{"formula": "beta-ruthenium tetraphosphide", "sg": "P-1, #2", "case": "using the r²SCAN-relaxed structure", "xc": "r²SCAN with spin-orbit coupling", "computed energy band gap [eV]": 1.31, "observed": "band gap = 0.64 eV (h, triclinic, powder, 400 to 550 K, thermal gap, twice the resistivity activation energy, resistivity vs temperature)"}
{"formula": "scheelite zirconium germanate", "xc": "r²SCAN+rVV10", "unit cell dimension a [Å]": 4.864, "cell length c [Å]": 10.557, "observed": "a = 4.87, c = 10.57 Å (scheelite type)"}
{"formula": "calcite-type magnesium carbonate", "xc": "DFT-LDA", "bulk elastic modulus [GPa]": 126, "observed": "bulk modulus = 103 GPa (magnesite, powder, K0' = 4, high-pressure X-ray diffraction)"}
{"formula": "cristobalite-type BPO4", "sg": "I-4", "xc": "r²SCAN0", "ε(0)": 4.5}
{"formula": "C", "sg": "Fd-3m", "case": "on the r2SCAN structure", "xc": "evGW0", "computed direct gap E_g^dir [eV]": 7.76, "observed": "smallest direct gap = 7.3 eV (diamond)"}
{"formula": "MgCr2O4", "sg": "Fd-3m", "xc": "DFT-LDA", "ΔE_f [eV/atom]": -2.43, "observed": "formation enthalpy = -1784 kJ/mol (298.15 K, assessed experimental thermochemistry)"}
{"formula": "chalcopyrite copper indium telluride", "xc": "BEEF-vdW", "bulk elastic modulus [GPa]": 38, "observed": "bulk modulus = 45 GPa (at room temperature)"}
{"formula": "Ba3V4O13", "sg": "C2/c", "xc": "B3LYP", "remark": "it relaxed far from the starting structure", "ε(0)": 10.3, "observed": "static permittivity = 9.6 (polycrystal, microwave dielectric measurement)"}
{"formula": "cesium silver bismuth bromide double perovskite", "xc": "HSE06+D3", "bulk elastic modulus [GPa]": 26, "observed": "bulk modulus = 27.3 GPa"}
{"formula": "Ru3Sn7", "sg": "Im-3m, #229", "xc": "revPBE+D3", "ΔE_f [eV/atom]": -0.24}
{"formula": "zinc-blende ZnS", "sg": "F-43m", "xc": "vdW-DF-cx", "elastic stiffness coefficient c33 [GPa]": 104, "elastic stiffness coefficient c44 [GPa]": 47.2, "elastic stiffness coefficient c66 [GPa]": 47.2, "observed": "C44 = 46 GPa (cubic)"}
{"formula": "Pd2ZrIn", "sg": "Fm-3m, #225", "xc": "vdW-DF3-opt2", "cell volume per atom [Å³ per atom]": 17.8}
{"formula": "Ba3ThSe7", "sg": "Imm2, #44", "xc": "revTPSS", "ΔE_f [eV/atom]": -1.77}
{"formula": "body-centered cubic lithium", "xc": "DFT (r2SCAN)", "elastic stiffness coefficient c33 [GPa]": 14.3, "elastic stiffness coefficient c44 [GPa]": 11.1, "elastic stiffness coefficient c66 [GPa]": 11.1, "observed": "C44 = 8.8 GPa (bcc, 298 K)"}
{"formula": "ferberite (FeWO4)", "sg": "P2/c", "xc": "HSE06+D3", "remark": "D3 may have made this false", "unit cell dimension a [Å]": 4.704, "b lattice parameter [Å]": 5.679, "cell length c [Å]": 4.926, "unit cell parameter beta [°]": 89.64, "observed": "a = 4.742, b = 5.716, c = 4.971 Å (single crystal, 300 K, single-crystal XRD, on the paper's own axes)"}
{"formula": "chalcopyrite silver gallium selenide", "xc": "vdW-DF2", "bulk elastic modulus [GPa]": 40, "observed": "bulk modulus = 59.8 GPa (chalcopyrite)"}
{"formula": "cubic CsPbCl3", "sg": "Pm-3m", "xc": "MS2", "polycrystalline shear modulus G [GPa]": 10.4, "polycrystalline Young's modulus E [GPa]": 27.4, "isotropic transverse contraction ratio": 0.317, "elastic stiffness coefficient c11 [GPa]": 57.4, "elastic stiffness coefficient c12 [GPa]": 8.7, "elastic stiffness coefficient c13 [GPa]": 8.7, "observed": "shear modulus = 5.67 GPa (cubic perovskite, 323 K, Hill average of single-crystal constants, pulse ultrasonic elastic constants), Poisson's ratio = 0.373 (cubic perovskite, single crystal, 323 K, isotropic Hill average from single-crystal elastic constants, ultrasonic pulse)"}
{"formula": "orthorhombic lithium copper vanadate", "xc": "r²SCAN+rVV10", "remark": "in its own antiferromagnetic order", "net magnetic moment μ [Bohr magnetons per atom]": 0.00, "observed": "saturation moment per atom = 0.1643 μB (single crystal, in a saturating field, along c, 1.3 K, pulsed-field magnetisation)"}
{"formula": "hcp scandium", "sg": "P6_3/mmc, #194", "xc": "AM05", "cell volume per atom [Å³ per atom]": 23.8, "observed": "volume = 25.00 Å³/atom (diffraction)"}
{"formula": "tetragonal terbium phosphate", "xc": "revPBE+D3", "remark": "the highest of several in any direction", "LO phonon frequency at Γ [cm⁻¹]": 1149}
{"formula": "Mo", "sg": "Im-3m", "xc": "DFT (PBE)", "bulk elastic modulus [GPa]": 262, "observed": "bulk modulus = 272 GPa"}
{"formula": "Re2P", "sg": "Pnma, #62", "xc": "revPBE", "elastic stiffness coefficient c33 [GPa]": 486, "elastic stiffness coefficient c44 [GPa]": 204, "elastic stiffness coefficient c66 [GPa]": 173}
{"formula": "otavite (cadmium carbonate)", "xc": "DFT (r2SCAN)", "cell volume per atom [Å³ per atom]": 11.5, "observed": "volume = 11.39 Å³/atom (diffraction)"}
{"formula": "Bi3(TeO6)(BO3)", "sg": "P6_3, #173", "xc": "optB88-vdW", "computed energy band gap [eV]": 2.62}
{"formula": "defect chalcopyrite cadmium indium telluride", "sg": "I-4, #82", "xc": "r²SCAN0", "unit cell dimension a [Å]": 6.346, "cell length c [Å]": 12.487, "observed": "a = 6.19 Å"}
{"formula": "monoclinic copper germanium sulfide", "xc": "DFT (PBEsol)", "unit cell dimension a [Å]": 6.385, "b lattice parameter [Å]": 11.127, "cell length c [Å]": 6.420, "unit cell parameter beta [°]": 109.13, "observed": "a = 5.3 Å (on the paper's own axes)"}
{"formula": "CsCl-type cesium iodide", "xc": "optB86b-vdW", "ΔE_f [eV/atom]": -1.64, "observed": "formation enthalpy = -348 kJ/mol (298 K)"}
{"formula": "Li2In2SiS6", "sg": "Cc", "xc": "B3LYP", "unit cell dimension a [Å]": 12.394, "b lattice parameter [Å]": 7.220, "cell length c [Å]": 12.382, "unit cell parameter beta [°]": 109.94, "observed": "a = 12.074, b = 7.022, c = 12.08 Å (single crystal, 296 K, single-crystal diffraction, on the paper's own axes)"}
{"formula": "Ag7AsS6", "sg": "P213", "xc": "LAK", "ΔE_f [eV/atom]": -0.24, "observed": "formation enthalpy = -0.149 eV per atom (by electromotive force measurements)"}
{"formula": "TlGaTe2 (thallium gallium telluride)", "sg": "I4/mcm, #140", "xc": "RPBE", "computed direct gap E_g^dir [eV]": 0.82}
{"formula": "CsTmZnTe3", "sg": "Cmcm, #63", "xc": "DFT (PBE)", "cell volume per atom [Å³ per atom]": 37.0, "observed": "volume = 34.86 Å³/atom (153 K, diffraction)"}
{"formula": "Sn4As3", "sg": "R-3m, #166", "xc": "vdW-DF3-opt2", "remark": "the same as without the splitting, since it is a metal in vdW-DF3-opt2", "highest Γ-point phonon frequency including LO-TO splitting [cm⁻¹]": 164}